TbAl2Si2 (P-3m1, #164), (10-13) face by r²SCAN -> work function φ 4.2 eV
CdZn15Ge16P32 (I-4, #82) by r²SCAN -> E_f -0.3 eV/atom
rock-salt YBi (Fm-3m), interstitial He by r²SCAN -> difference in total cell magnetic moment (with minus without one interstitial He atom) 0.00 μB
Mn12Ge5 (R32, #155) by r²SCAN -> minimum swap energy ΔE_swap over pairs of unlike atoms 1.27 eV
Ni8GaAs2 (Immm, #71), (001) face, spin polarization neglected by r2SCAN+rVV10 -> surface energy σ 1.9 J/m^2
NiAs-type ZrTe, (20-21) face by r²SCAN -> surface energy σ 0.9 J/m^2
CoNi3Si8 (Pm-3m, #221), (221) face, spin polarization neglected by r²SCAN -> surface energy σ 1.5 J/m^2
SnGeO4 (Cmmm) by G₀W₀@r2SCAN -> onset energy of fast impact ionization for holes (G0W0) 8.2 eV, G0W0 quasiparticle lifetime of electrons 15 eV above the conduction band minimum 6.59 fs, calculated E_g (G0W0, as used in the ionization rates) 3.50 eV
RbYO2 (R-3m, #166) by r²SCAN -> E_f -3.0 eV/atom
Pb2Mg(BO3)2 (C2/c, #15), neutral V_O center, O-rich limit by r²SCAN -> formation enthalpy 5.5 eV
Eu3NbO6 (P2_1/c, #14) by r2SCAN, for its lowest face -> specific surface energy 0.96 J/m^2, WF 3.16 eV
ordered GeTe0.75S0.25 (P2/c, #13) by r2SCAN+rVV10 (remark: with spin-orbit coupling) -> signed distance to the hull of all other phases (positive above) 81 meV/atom
Rb2Pb2Ge2O7 (P-3m1, #164) by r2SCAN+rVV10 -> mean atomic volume 18 Å3/atom
monoclinic Nb6C5, N_i center by r²SCAN -> binding energy (BE) of one additional N atom 0.97 eV, lattice volume expansion due to a single nitrogen interstitial -0.1 Å³, difference in total cell magnetic moment (with minus without one interstitial N atom) 0.00 μB
shortite Na2Ca2(CO3)3 by r²SCAN -> rigidity modulus 36 GPa, modulus of elasticity 92 GPa
Cu2BeSiS4 (I-42m, #121) by r2SCAN+rVV10 -> mean atomic volume 16 Å3/atom
MgIn2GeN4 (Pmn2_1, #31), (010) face by r2SCAN+rVV10 -> surface energy σ 1.8 J/m^2
TiRhCu2 (I4/mmm, #139) by r²SCAN -> mean atomic volume 13 Å3/atom
Cd2SeS (Pna21), carriers: holes by HSE06 with spin-orbit coupling where it matters, averaged at 300 K, over all directions -> average effective mass of holes with the HSE06 hybrid functional 1.02 m0
Zn8Te7S (F-43m) by r²SCAN -> rigidity modulus 26 GPa, modulus of elasticity 67 GPa
BaGd2Te4 (Pnma, #62) by r²SCAN -> B_0 41 GPa
Cu2HgSnSe3S (Cm, #8), H_i center by r2SCAN, against HSE06's band edges -> E_f(H_i⁺, E_F = E_VBM) 0.88 eV
Mn3Al2B2 (Cmmm, #65), spin polarization neglected by r²SCAN -> density ρ 5.84 g/cm³, atomisation energy per atom 4.39 eV/atom, DOS at the Fermi level 0.761 per eV per atom
ScCu2In5 (Cmcm, #63) by r²SCAN -> calculated band-gap energy 0.0 eV
CsPrHgTe3 (Cmcm, #63), neutral V_Hg center by r2SCAN+rVV10 (remark: 4f moments left out) -> vacancy-induced change in total magnetic moment 0.00 μB
double perovskite Ba2ScNbO6 by HSE -> calculated band-gap energy 4.2 eV
Mo3Ru (Pm-3n, #223) by r²SCAN -> density ρ 10.60 g/cm³, signed distance to the hull of all other phases (positive above) 72 meV/atom, atomisation energy per atom 5.74 eV/atom, DOS at the Fermi level 1.00 per eV per atom
cubic N2O4 (Im-3), (301) surface by r2SCAN+rVV10 -> surface energy σ 0.2 J/m^2
ScWB3 (Cmcm, #63), (101) face by r²SCAN -> surface energy σ 2.8 J/m^2
δ-GaSe (P6_3mc, #186) by r2SCAN+D4 -> B_0 31 GPa [experiment: GaSe (P-6m2): bulk modulus = 34 GPa (give or take 2, by compression)]
BaCaGa4O8 (Imm2) by r2SCAN+U, scaled to measurement -> Mn²⁺ luminescence energy from r2SCAN+U 1.80 eV
CuCdAlTe3 (Cm) by r2SCAN+rVV10 -> mean atomic volume 29 Å3/atom